Computed values

formula & space group & system & theory & average volume per atom [A^3/atom] & experiment \\
\hline
Bi$_3$SbTe$_6$ & R3m, rhombohedral & -0.5% biaxial strain parallel to (001) & PBE+D3(BJ) & 33 & - \\
Bi$_2$TeI & R-3m, rhombohedral & -0.75% biaxial strain parallel to (0001) & CHGNet 0.3.0+D3(BJ) (machine-learned potential) & 36 & - \\
PbPdF4 & I4/mcm & - & revPBE & 17 & - \\
Na$_6$S$_5$O & P3, trigonal & uniaxial strain ∥ [1-100]: +2% & PBEsol & 22 & - \\
Hf$_3$Ti$_2$N$_5$ & C2/m, monoclinic & +1.5% biaxial strain parallel to (100) & PBE & 11 & - \\
AlTaSi$_2$ & R3m, rhombohedral & at p = 8 GPa & PBE & 16 & - \\
alpha-trisilicon tetranitride & - & - & SevenNet-0 (machine-learned potential) & 11 & volume 10.49 Å³/atom (diffraction) \\
MoAg & Cmmm, orthorhombic & uniaxial strain ∥ [001]: +2% & PBEsol & 16 & - \\
Ba$_3$TiO$_5$ & I4/mcm, tetragonal & +1% biaxial strain parallel to (110) & rigid-ion Morse (force field) & 18 & - \\
Li6CoMnN4 & I222 & +1.5% biaxial strain in the (001) plane & PET-OMat-S (machine-learned potential) & 9 & - \\
NbP (niobium monophosphide) & P6$_3$/mmc, hexagonal & - & r²SCAN & 16 & - \\
wurtzite magnesium selenide & - & - & PBE & 27 & - \\
Ta$_4$MoC$_5$ & R-3m, rhombohedral & +1.5% biaxial strain parallel to (10-10) & PBEsol & 11 & - \\
MgZn2S2Se & P3m1 & -3% biaxial strain in the (0001) plane & vdW-DF-C09 & 21 & - \\
NbTiSi$_4$ & C2/m, monoclinic & +1.5% biaxial strain parallel to (001) & r²SCAN & 15 & - \\
Fe$_2$CoPtB$_2$ & Pma2, orthorhombic & - & PBEsol & 10 & - \\